| Crystal | Symmetry | System | observed | Functional | Remark | Result |
|---|---|---|---|---|---|---|
| ErAl3B4O12 | R32 | - | a = 9.283, c = 7.223 Å (296 K, diffraction) | GGA-PBEsol | - | a-axis lattice constant 9.300 angstrom; c-axis lattice parameter 7.194 angstrom |
| Mg-La-Pt compound MgLaPt | P4/nmm | Cd_Mg, 1/8 substitution | - | r²SCAN | - | a-axis lattice constant 4.238 angstrom; c-axis lattice parameter 7.898 angstrom; average of the 8 shortest interatomic distances from the doping site 2.955 angstrom; volume change per atom 0.269 % |
| Fe-Zn-Al compound FeZn2Al6 | P31m | Cd_Zn, 1/12 substitution | - | r²SCAN | - | a-axis lattice constant 7.111 angstrom; c-axis lattice parameter 3.032 angstrom; average of the 11 shortest interatomic distances from the doping site 2.824 angstrom; volume change per atom 1.119 % |
| Mn3Co7 | P4/mmm | - | - | GGA-PBEsol | not the ground state; doubtful | a-axis lattice constant 2.424 angstrom; c-axis lattice parameter 17.33 angstrom; calculated density 9.412 g/cm3; mean nearest-neighbor separation 2.421 angstrom; minimum interatomic distance 2.417 angstrom |
| In2Ga5P2As5 | P1 | Al substituting for In (next to 4 As), 1 in 4 | - | r²SCAN | - | a-axis lattice constant 4.029 angstrom; unit cell dimension b 6.980 angstrom; c-axis lattice parameter 12.10 angstrom; average of the 4 shortest interatomic distances from the doping site 2.460 angstrom; volume change per atom -1.567 % |
| orthorhombic SiS2 | Ibam | Li_Si, 1/12 substitution | - | r2SCAN+D3(BJ) | - | a-axis lattice constant 5.426 angstrom; unit cell dimension b 9.944 angstrom; c-axis lattice parameter 5.354 angstrom; volume change per atom -0.832 % |
| Ti-Rh compound Ti2Rh | I4/mmm | - | a = 3.06, c = 9.81 Å (MoSi2 type, alloy with 30 at.% Rh) | r²SCAN | - | a-axis lattice constant 3.050 angstrom; c-axis lattice parameter 9.808 angstrom |
| In3Ga3P5As | Pm | - | - | r²SCAN | - | a-axis lattice constant 7.000 angstrom; unit cell dimension b 4.033 angstrom; c-axis lattice parameter 9.929 angstrom |
| indium aluminum nitride (InAl3N4) | Pm | - | - | r²SCAN | - | a-axis lattice constant 7.565 angstrom; unit cell dimension b 3.195 angstrom; c-axis lattice parameter 7.654 angstrom |
| RuCoCu2Al4 | P4mm | Cd substituting for Al (next to 6 Al, 4 Co and 4 Cu), 1 in 16 | - | r²SCAN | - | a-axis lattice constant 2.974 angstrom; c-axis lattice parameter 11.65 angstrom; average of the 14 shortest interatomic distances from the doping site 2.771 angstrom; volume change per atom 1.573 % |
| Cr-Ni compound CrNi7 | P-6m2 | Cu_Ni (site 1 of 3), 1/21 substitution | - | GGA-PBEsol | - | a-axis lattice constant 4.922 angstrom; c-axis lattice parameter 3.993 angstrom; average of the 12 shortest interatomic distances from the doping site 2.464 angstrom; volume change per atom 0.288 % |
| scandium indium oxide (Sc6In2O) | Fm-3m | Pb_In, 1/8 substitution | - | r²SCAN | - | a-axis lattice constant 8.981 angstrom; average of the 12 shortest interatomic distances from the doping site 3.193 angstrom; volume change per atom 0.198 % |
| magnesium silver tin telluride (MgAg2SnTe4) | I-4 | - | - | r²SCAN | - | a-axis lattice constant 6.530 angstrom; c-axis lattice parameter 12.65 angstrom |
| Gd4Sb3 | I-43d | Zr substituting for Gd, 1 in 16 | - | GGA-PBEsol | - | a-axis lattice constant 9.132 angstrom; average of the 9 shortest interatomic distances from the doping site 3.221 angstrom; volume change per atom -1.559 % |
| potassium platinum hydride (K3PtH5) | P4/mbm | Ag_Pt, 1/4 substitution | - | GGA-PBEsol | - | a-axis lattice constant 7.287 angstrom; c-axis lattice parameter 5.758 angstrom; average of the 4 shortest interatomic distances from the doping site 1.762 angstrom; volume change per atom 1.499 % |
| NbMo3Se6Te2 | P1 | - | - | r2SCAN+D3(BJ) | - | a-axis lattice constant 3.363 angstrom; unit cell dimension b 5.873 angstrom; c-axis lattice parameter 13.85 angstrom |
| lithium radium silver arsenide (LiRaAgAs2) | I-4m2 | - | - | r²SCAN | - | a-axis lattice constant 4.683 angstrom; c-axis lattice parameter 10.81 angstrom; calculated density 6.871 g/cm3; mean nearest-neighbor separation 2.838 angstrom; minimum interatomic distance 2.585 angstrom |
| cubic pyrochlore Ca2Ta2O7 | - | - | a = 10.37 Å (diffraction) | HSE | - | a-axis lattice constant 10.43 angstrom |
| Cd5S4Se | I-4 | - | - | r²SCAN | - | a-axis lattice constant 9.372 angstrom; c-axis lattice parameter 5.929 angstrom |
| Y2GeAs | Cmcm | - | - | r²SCAN | - | a-axis lattice constant 4.206 angstrom; unit cell dimension b 22.54 angstrom; c-axis lattice parameter 4.030 angstrom; calculated density 5.657 g/cm3; mean nearest-neighbor separation 2.801 angstrom; minimum interatomic distance 2.779 angstrom |
| Ca-Pd-Au compound Ca3Pd8Au | R3m | Cu_Au, 1/4 substitution | - | r²SCAN | - | a-axis lattice constant 5.358 angstrom; c-axis lattice parameter 26.27 angstrom; average of the 16 shortest interatomic distances from the doping site 3.168 angstrom; volume change per atom -0.078 % |
| V-Cr compound VCr5 | Cmmm | - | - | r²SCAN | - | a-axis lattice constant 4.032 angstrom; unit cell dimension b 12.09 angstrom; c-axis lattice parameter 2.851 angstrom; calculated density 7.428 g/cm3; mean nearest-neighbor separation 2.448 angstrom; minimum interatomic distance 2.437 angstrom |
| SiSe2 | P21/c | I_Se (site 2 of 4), 1/16 substitution | - | r2SCAN+D3(BJ) | - | a-axis lattice constant 6.528 angstrom; unit cell dimension b 16.68 angstrom; c-axis lattice parameter 6.221 angstrom; average of the 2 shortest interatomic distances from the doping site 2.708 angstrom; volume change per atom 2.992 % |
| MoMnInC | P-3m1 | - | - | r²SCAN | - | a-axis lattice constant 3.068 angstrom; c-axis lattice parameter 13.48 angstrom |
| La-Rh-Ni compound La2Rh3Ni | R-3m | - | - | r²SCAN | - | a-axis lattice constant 5.474 angstrom; c-axis lattice parameter 12.50 angstrom |
| Fe-Co-Pt-Ni compound Fe6Co3Pt2Ni | P4mm | Ir_Co (14-fold site), 8.33% Ir doping | - | GGA-PBEsol | - | a-axis lattice constant 2.704 angstrom; c-axis lattice parameter 19.52 angstrom; average of the 14 shortest interatomic distances from the doping site 2.632 angstrom; volume change per atom 0.888 % |
| calcium tin sulfide (CaSn3S4) | Cmmm | Br_S (next to 2 Ca and 4 Sn), 1/16 substitution | - | r²SCAN | doubtful: the cells may differ in a second way, such as a distortion that only some of them made, so their differences needn't come from the stated change | a-axis lattice constant 8.499 angstrom; volume change per atom 4.279 % |
| sinoite (Si2N2O) | - | Sn_Si, 1/16 substitution | - | HSE | - | a-axis lattice constant 8.965 angstrom; unit cell dimension b 5.547 angstrom; c-axis lattice parameter 4.903 angstrom; average of the 4 shortest interatomic distances from the doping site 1.965 angstrom; volume change per atom 2.540 % |
| Ta-V-Rh compound Ta3V3Rh2 | R32 | - | - | r²SCAN | - | a-axis lattice constant 6.997 angstrom; c-axis lattice parameter 8.613 angstrom |
| barium copper chromium arsenide (BaCuCrAs2) | I-4m2 | - | - | GGA-PBEsol | - | a-axis lattice constant 4.050 angstrom; c-axis lattice parameter 12.71 angstrom; calculated density 6.417 g/cm3; mean nearest-neighbor separation 2.629 angstrom; minimum interatomic distance 2.438 angstrom |
| La-Y-In compound LaY4In5 | P4/mmm | Sc_Y (site 1 of 2), 1/16 substitution | - | r²SCAN | - | a-axis lattice constant 3.759 angstrom; c-axis lattice parameter 19.18 angstrom; average of the 8 shortest interatomic distances from the doping site 3.135 angstrom; volume change per atom -0.820 % |
| Pt5InGe | P4/mmm | Cu substituting for Pt (12-fold site), 1 in 20 | - | r²SCAN | - | a-axis lattice constant 4.001 angstrom; c-axis lattice parameter 7.102 angstrom; average of the 12 shortest interatomic distances from the doping site 2.820 angstrom; volume change per atom -0.643 % |